Calculated properties

[DFT (r2SCAN)] AlSbO4 (#109): D_calc = 5.76 g/cc, E_hull (compound itself excluded from the hull) = -108 meV/atom, E_coh = 5.20 eV/atom
[G0W0 from r²SCAN (with r²SCAN's spin-orbit coupling added)] β-AgI: calculated minimum direct band gap (G0W0+SOC) = 2.65 eV, calculated difference between the direct and fundamental band gaps (G0W0+SOC) = 0.00 eV
[DFT (r2SCAN)] Bi3AsO6 (#2): D_calc = 8.03 g/cc, E_coh = 3.96 eV/atom
[r²SCAN+rVV10] CuRhSr2 (#160): D_calc = 4.64 g/cc, E_hull (compound itself excluded from the hull) = -20 meV/atom, E_coh = 3.63 eV/atom, density of states at the Fermi energy = 0.59 per eV per atom
[DFT (r2SCAN)] FeCoP (P-62m): ΔE_f = -0.4 eV/atom
[RPBE] (10-10) Ga38As33 surface (#157) (remark: on the Ga6As5 side of (10−10), nearest to As and Ga): RPBE activation energy for H2 dissociation from the gas phase = 0.37 eV, RPBE transition-state energy for H2 dissociation = 0.37 eV
[DFT (r2SCAN)] Al25Y2N27 (#44): compression modulus = 197 GPa
[DFT (r2SCAN)] Ti12NaB6O6N6 (#189): ΔE_f = -2.1 eV/atom
[DFT (r2SCAN)] Tl2SbF7 (P-1): mean atomic volume = 18 Å3/atom
[DFT (r2SCAN)] Pb5Hg7Ag2Nb2S4 (#6): magnetic moment = 0.0 Bohr magnetons per atom
[band alignment in G0W0 (on r²SCAN's bands)] (010) GaTl2Cl9 surface (#20): E_vac − E_VBM at the G0W0 level = 10.45 eV, EA (G0W0) = 6.68 eV
[r²SCAN+U+rVV10] VLi3O4 (#31): calculated energy gap = 4.5 eV; vs experiment: optical gap = 3.87 eV (single crystal, UV-visible transmission edge)